DFT results

Calculations on NiFeO2F in P-1 with r²SCAN+rVV10 yield an atomic volume of 10 Å3/atom.
Calculations on B₂SeS₂ in P2₁/m, monoclinic with r²SCAN+rVV10 yield an atomic volume of 22 Å3/atom.
With DFT (r2SCAN), we obtain for SnNiNa in P2₁/c, monoclinic an atomic volume of 22 Å3/atom.
Calculations on CeRb₂Cl₆ in P3̄m1, trigonal with r²SCAN+rVV10 yield an atomic volume of 30 Å3/atom.
With DFT (r2SCAN), we obtain for TcP in Pnma an atomic volume of 14 Å3/atom.
Calculations on TlAuRb₂ in Cmcm, orthorhombic with hybrid DFT (HSE06) yield an atomic volume of 43 Å3/atom.
With r²SCAN+rVV10, we obtain for ClO₂F in P2₁2₁2₁, orthorhombic an atomic volume of 15 Å3/atom.
Measurements on Eu2SiO4 (Pnma) find a volume of 14.10 Å³/atom (diffraction). Calculations on Eu₂SiO₄ in C222₁, orthorhombic with r²SCAN+rVV10 yield an atomic volume of 14 Å3/atom.
Calculations on delafossite CuYO₂ in R3̄m, rhombohedral with DFT (r2SCAN) yield an atomic volume of 15 Å3/atom.
When TiCa4N4 (P-1) is measured, the volume is 15.77 Å³/atom (diffraction). With DFT (r2SCAN), we obtain for TiCa₄N₄ in P1̄, triclinic an atomic volume of 16 Å3/atom.
With r²SCAN+U, we obtain for FePbO₃ in Pnma, orthorhombic an atomic volume of 12 Å3/atom.
When SrSiO3 (C2/c) is measured, the volume is 14.87 Å³/atom (293 K, diffraction). Calculations on SrSiO3 in Pm-3m (no spin) with DFT-PBE yield an atomic volume of 10 Å3/atom.